Computed values

PET-MAD-S 1.6 (machine-learned potential) gives GeSi3 [R3m] a volume per atom of 21 A^3/atom.
PET-OMat-S+D3(BJ) (machine-learned potential) gives Hg$_2$MgSe$_6$Zn$_3$ [P31m] (remark: without LO-TO splitting) a highest optical phonon frequency at Γ of 310 cm⁻¹.
GGA-PBEsol gives InSn$_3$ [Fm-3m] (+0.8% axial strain in the [111] direction) a DOS near E$_F$ (about ±0.2 eV) of 0.584 states/eV per atom, a strain-induced change in total energy of 0.214 meV atom⁻¹ and a uniaxial stress (tension positive) of 0.050 GPa.
r2SCAN+rVV10 predicts that tetragonal CuI (-2% axial strain in the [110] direction) has a strain-induced change in total energy of -0.192 meV atom⁻¹ and a uniaxial stress (tension positive) of 0.107 GPa.
GGA-PBE gives C$_2$WZr [R-3m] a formation energy per atom of -0.5 eV atom⁻¹.
GGA-PBEsol predicts that Al$_3$GaO$_{12}$Zn$_6$ [Cm] has a volume per atom of 11 A^3/atom.
DFT-LDA predicts that GeNi$_8$Si$_7$ [Pm] (+1.5% biaxial strain parallel to (100)) has a DOS near E$_F$ (about ±0.4 eV) of 0.306 states/eV per atom.
GGA-PBE predicts that low quartz (O$_2$Si) has a Hill-averaged shear modulus G$_H$ of 42.46 GPa, an aggregate Young's modulus Y (VRH) of 95.54 GPa, an elastic stiffness constant C$_{11}$ of 86.33 GPa, an elastic stiffness constant C$_{12}$ of 14.33 GPa and an elastic stiffness constant C$_{13}$ of 19.32 GPa. Experiment gives it a shear modulus of 44.3 GPa (295 K, Voigt-Reuss-Hill average of measured elastic constants), a Young's modulus of 75.8 GPa (quartz, single crystal, whisker, 2-10 micron), a C11 of 86.74 GPa (alpha quartz, single crystal), a C12 of 7 GPa (α quartz, single crystal) and a C13 of 11.93 GPa (α-quartz).